First-principles data

HSE12 predicts that PdHgIn<sub>4</sub> (space group P4/mmm, #123) has a calculated band gap of 0.00 eV.
HSE predicts that Zr<sub>3</sub>PdNi<sub>3</sub>P<sub>4</sub> (space group Pm, #6) has a calculated band gap of 0.00 eV.
optPBE-vdW predicts that ordered Cd<sub>0.5</sub>Zn<sub>0.5</sub>GeAs<sub>2</sub> (space group I-4, #82) (+1.6% [001] uniaxial strain, lateral dimensions fixed) has a calculated band gap of 0.00 eV.
HSE predicts that ordered SnCd<sub>0.5</sub>Zn<sub>0.5</sub>Se<sub>2</sub> (space group I-42m, #121) has a calculated band gap of 0.82 eV.
HSE predicts that K<sub>2</sub>CuC<sub>2</sub>O<sub>6</sub> (space group Fdd2, #43) (under 6 GPa) has a calculated band gap of 3.97 eV.
evGW@r2SCAN gives H2TeNF5 (space group P21) a calculated band gap of 8.12 eV.
r2SCAN+rVV10 predicts that Hg6Se4TeS (space group C222) has a calculated band gap of 0.00 eV.
WC predicts that In<sub>4</sub>Al<sub>3</sub>N<sub>2</sub>As<sub>5</sub> (space group R3m, #160) has a calculated band gap of 0.00 eV.
HSE predicts that Mg<sub>2</sub>Y<sub>6</sub>N (space group Fm-3m, #225) ((001) plane strained biaxially by -0.8%) has a calculated band gap of 0.00 eV.
CAM-B3LYP gives RhSb2 (space group P21/c) a calculated band gap of 2.45 eV.
DFT-LDA gives In2AlN3 (space group P3m1) (+1.5% uniaxial strain along [0001]) a calculated band gap of 0.23 eV.
SOGGA gives As<sub>2</sub>Te<sub>5</sub> (space group C2/m, #12) ((100) plane strained biaxially by +1%) a calculated band gap of 0.00 eV.
HSE gives SrTiIrAl (space group F-43m) a calculated band gap of 0.99 eV.
DSH gives coesite (SiO2) (space group C2/c) (+0.8% biaxial strain in the (010) plane) a calculated band gap of 10.09 eV. Measurements on unstrained SiO2 (P3121) find a band gap of 8.6 eV (XPS valence edge plus core-level electron energy loss onset).
HISS+SOC predicts that Li4YSc3Te8 (space group C2/m) has a calculated band gap of 1.26 eV.
DFT-LDA gives TiAl<sub>2</sub> (space group I4<sub>1</sub>/amd, #141) ((001) in-plane biaxial strain of +1.5%, no out-of-plane cell relaxation) a calculated band gap of 0.00 eV.
GW (G0W0 from PBEsol) gives HgCl2 (space group Pnma) a calculated band gap of 5.11 eV. Measurements on it find a band gap of 4.4 eV.
GGA-PBEsol gives Au<sub>2</sub>In<sub>3</sub>Sb<sub>2</sub> (space group Fmm2, #42) (under 4 GPa) a calculated band gap of 0.00 eV.
GGA-PBEsol gives LuZrInAl (space group P4mm) a calculated band gap of 0.00 eV.
WC predicts that NaLi<sub>2</sub>CrF<sub>6</sub> (space group R-3, #148) has a calculated band gap of 2.48 eV.
SCAN predicts that Ru<sub>2</sub>NiAgAl<sub>2</sub> (space group P4mm, #99) (under 5 GPa) has a calculated band gap of 0.00 eV.
LDA+U predicts that ilmenite CdTiO<sub>3</sub> has a calculated band gap of 3.14 eV. Measurements on CdTiO3 (R-3) find a band gap of 4.0 eV (film, 151.04 nm, UV-Vis transmission).
LDA+U gives Cs<sub>3</sub>CrO<sub>8</sub> (space group I-42m, #121) a calculated band gap of 2.19 eV.
HSE gives InGa<sub>2</sub>Al<sub>3</sub>P<sub>6</sub> (space group R3, #146) a calculated band gap of 2.29 eV.
optB88-vdW gives Ag (space group Im-3m, #229) ([001] axis strained uniaxially by +3.6%) a calculated band gap of 0.00 eV. As measured, unstrained Ag (Fm-3m) has a band gap of 0 eV (a metal, no gap).
HSE gives Sr<sub>2</sub>CoO<sub>3</sub>Cl (space group P4/nmm, #129) (FM) (remark: doubtful: the run may have ended in a false, metastable or unconverged electronic or spin state) a calculated band gap of 0.00 eV.
GGA-PBEsol gives TiWB<sub>2</sub> (space group Amm2, #38) a calculated band gap of 0.00 eV.
HSE gives Sc6Zn7 (space group R-3m) a calculated band gap of 0.00 eV.
HSEsol gives NiAlCl6 (space group C2/m) a calculated band gap of 0.98 eV.
r²SCAN predicts that Y<sub>2</sub>C<sub>3</sub> (space group I-43d, #220) ([001] axis strained uniaxially by +0.8%) has a calculated band gap of 0.00 eV. Experiment gives unstrained Y2C3 (I-43d) a band gap of 0 eV (a metal, no gap).
vdW-DF2 gives Fe<sub>2</sub>AlGe (space group Pmmm, #47) (ordered P4/mmm structure with 33% unlike-atom pairs) a calculated band gap of 0.00 eV.
HSE gives Sn<sub>4</sub>Cd<sub>3</sub>PbSe<sub>2</sub>Te<sub>6</sub> (space group Pm, #6) a calculated band gap of 0.00 eV.